Computed values

YTiPtPd (F-43m) by vdW-DF2 (remark: without LO-TO splitting) → highest zone-center phonon frequency 174 cm-1
3R-silver aluminum oxide, +1.6% (10-10) biaxial strain by r²SCAN (remark: without LO-TO splitting) → highest zone-center phonon frequency 682 cm-1; vs expt.: unstrained AgAlO2 (3-layer polytype, R-3m): highest zone-centre phonon = 711 cm⁻¹ (powder, Raman)
CsGaCdBr6 (P312, #149) by r²SCAN (remark: without LO-TO splitting) → highest zone-center phonon frequency 199 cm-1
Hf2Mn3Ir (R-3m, #166), -3% (11-20) biaxial strain by GGA-PBEsol (remark: not the ground state; doubtful; without LO-TO splitting) → highest zone-center phonon frequency 347 cm-1
ZrAuAl (P63mc) by GGA-PBEsol (remark: without LO-TO splitting) → highest zone-center phonon frequency 318 cm-1
PdAg2 (P-3m1, #164) by r²SCAN (remark: without LO-TO splitting) → highest zone-center phonon frequency 177 cm-1
vanadium ditelluride (P-3m1, #164), [1-100]–[0001] shear strain: +2.4% by LDA (remark: without LO-TO splitting) → highest zone-center phonon frequency 292 cm-1
CaLa2Se3 (P-3m1, #164) by HSE06 (remark: without LO-TO splitting) → highest zone-center phonon frequency 203 cm-1
Ba4Hf3O10 (I4/mmm, #139) by GGA-PBEsol (remark: without LO-TO splitting) → highest zone-center phonon frequency 709 cm-1
CdGaSbSe (R3m) by PET-OMAD-S (machine-learned potential) (remark: without LO-TO splitting) → highest zone-center phonon frequency 221 cm-1
TaW2Ru (C2/m, #12) by GGA-PBEsol (remark: without LO-TO splitting) → highest zone-center phonon frequency 228 cm-1
V2Fe (P-3m1, #164), at a pressure of 2.5 GPa by r²SCAN (remark: without LO-TO splitting) → highest zone-center phonon frequency 324 cm-1
Rh3NiGa2 (Cmmm) by GGA-PBEsol (remark: without LO-TO splitting) → highest zone-center phonon frequency 248 cm-1
MgHg4S5 (I-4m2) by GGA-PBEsol (remark: without LO-TO splitting) → highest zone-center phonon frequency 343 cm-1
scheelite-type calcium molybdate, +3% biaxial (110) strain at constant perpendicular cell length by GGA-PBEsol (remark: without LO-TO splitting) → highest zone-center phonon frequency 868 cm-1; vs expt.: unstrained CaMoO4 (I41/a): highest zone-centre phonon = 877 cm⁻¹ (Raman spectroscopy)
Ag3SO4F (P-43m, #215) by GGA-PBEsol (remark: without LO-TO splitting) → highest zone-center phonon frequency 1018 cm-1